Simulation summary

DFT-PBEsol run on Ba2MgAu3Zn4 (P-4m2) finished: DOS within ~0.4 eV of EF = 0.537 states/eV per atom
r2SCAN+D3(BJ) run on CoC₄N₂H₈O₄ (#12), two-dimensional structure, 2L finished: highest spin moment of any atom = 2.647 Bohr magnetons
DFT-PBEsol run on Sr₂CrN₃ (#2) finished: cell volume per atom = 15.2 A^3/atom [expt.: volume 15.60 Å³/atom (173 K, diffraction)]
DFT-r2SCAN run on Fe₄CoSi (#123), (110) facet, 7.9 Å thick film finished: DOS within ~0.2 eV of EF = 0.573 states/eV per atom, spin polarisation near the Fermi level = -33.05 %, highest spin moment of any atom = 3.026 Bohr magnetons
r2SCAN+D3(BJ)-ATM run on SrZn2F6 (P-31m) finished: calculated min. direct gap = 5.593 eV
r2SCAN+D3(BJ) run on Pd₇Cu₃ (#12), neutral H interstitial (Hᵢ), supercell size: 30 atoms finished: DOS within ~0.4 eV of EF = 0.898 states/eV per atom
DFT-HSE06 run on Cd2HgSeTe2 (P3m1), neutral H interstitial, 36-atom cell finished: calculated largest energy gap near the Fermi level = 0.450 eV, calculated energy separation between the highest filled and lowest empty states = 0.000 eV
DFT-r2SCAN run on Cd₄HgTe₅ (#8) finished: formation energy from the elements = -0.49 eV per atom
optPBE-vdW run on Nb₃Mn₈Si (#156), neutral Nb vacancy (VNb) (next to 12 Mn, 3 Nb and 1 Si), supercell size: 36 atoms (remark: doubtful) finished: DOS within ~0.4 eV of EF = 1.340 states/eV per atom, spin polarisation near the Fermi level = 6.82 %, total magnetic moment per cell = 9.218 Bohr magnetons, highest spin moment of any atom = 1.521 Bohr magnetons
DFT-r2SCAN run on Sc5SeS4 (R-3m), Te substituting for Se, 1 in 4 finished: substitution energy E_sub = 1.36 eV
MACE-MPA-0+D3(BJ) (machine-learned potential) run on Sn3PtS8 (R-3m), neutral S-on-Sn antisite, 24-atom cell, from the pure elements finished: defect formation energy = 3.00 eV
DFT (LDA) run on B19′ NiTi, (001) facet, 9.3 Å thick film finished: DOS within ~0.2 eV of EF = 0.884 states/eV per atom